DFT results

With GFN1-xTB (tight binding), we obtain for WZ GaAs (+1.5% uniaxial deformation along [0001]) a V/N of 24.3 Å³/atom. As measured, unstrained GaAs (F-43m) has a volume of 22.59 Å³/atom (diffraction). With PET-OMat-S (machine-learned potential), we obtain for CoPtGeSi (#6) a V/N of 14.4 Å³/atom. Calculations on epsilon-Cu3Sn (Pmmn) (-1.2% biaxial strain in the (001) plane) with r²SCAN+rVV10 yield a V/N of 13.8 Å³/atom. Experiment gives unstrained Cu3Sn (Pmmn) a volume of 14.05 Å³/atom (diffraction). Calculations on IrPt3Ge4 (Pm) with PBEsol yield a V/N of 15.9 Å³/atom. With PBE, we obtain for Mn2FeCo (#99) (+0.75% equibiaxial strain in (110)) a V/N of 11.6 Å³/atom. With r2SCAN, we obtain for HfTi2VSi4 (#47) a V/N of 14.8 Å³/atom. Calculations on SnCdO2 (#99) with PBE+D3(BJ) yield a V/N of 17.0 Å³/atom. Calculations on ordered Ti0.5Zr0.5Si2 (#38) with PET-OMat-S (machine-learned potential) yield a V/N of 15.6 Å³/atom. With MACE-MPA-0 (machine-learned potential), we obtain for Zr3Mo2Si3 (#193) a V/N of 17.0 Å³/atom. Calculations on wurtzite InN (P63mc) with PET-OMAD-S (machine-learned potential) yield a V/N of 15.5 Å³/atom. In experiments on it, the volume is 15.39 Å³/atom (diffraction). With rigid-ion Morse (force field), we obtain for Ba3Sn2TiO9 (#123) a V/N of 13.6 Å³/atom. Calculations on TiRh3Al6 (#38) (at 5 GPa) with PET-OMat-S (machine-learned potential) yield a V/N of 14.1 Å³/atom. Calculations on TiSi2O6 (#21) (-1% uniaxial deformation along [100]) with PBEsol yield a V/N of 15.7 Å³/atom. Calculations on ordered Mg0.4Zn0.6O (#119) (at 12 GPa) with PBE yield a V/N of 11.3 Å³/atom. Calculations on α-Ga2O3 (-2% uniaxial deformation along [0001]) with PBEsol yield a V/N of 9.6 Å³/atom. In experiments on unstrained Ga2O3 (C2/m), the volume is 10.44 Å³/atom (273 K, diffraction). With MACE-MPA-0 (machine-learned potential), we obtain for NaLaTi2S6 (#123) a V/N of 21.4 Å³/atom. Calculations on HfSi2O6 (#5) with PBE yield a V/N of 16.2 Å³/atom. Calculations on Pd (Fm-3m) (-2% biaxial strain in the (001) plane) with MACE-MPA-0 (machine-learned potential) yield a V/N of 15.3 Å³/atom. In experiments on unstrained Pd (Fm-3m), the volume is 14.71 Å³/atom (diffraction). Calculations on NbSiCSn (P3m1) with rev-vdW-DF2 yield a V/N of 16.7 Å³/atom. Calculations on MnFe2Ni3 (Pmma) (+0.75% uniaxial strain along [001]) with PET-OMat-S (machine-learned potential) yield a V/N of 11.3 Å³/atom. With rev-vdW-DF2, we obtain for Pb2MgS2Se (#164) (+1% equibiaxial strain in (0001)) a V/N of 25.3 Å³/atom. Calculations on In4Ga2Sb3As3 (#115) (+2% uniaxial deformation along [110]) with PET-OMAD-S (machine-learned potential) yield a V/N of 29.5 Å³/atom. With PET-OMat-S (machine-learned potential), we obtain for Hf3NbSe8 (Pm-3m) (at 4.5 GPa) a V/N of 22.1 Å³/atom. With r2SCAN, we obtain for zincblende AlP a V/N of 20.5 Å³/atom.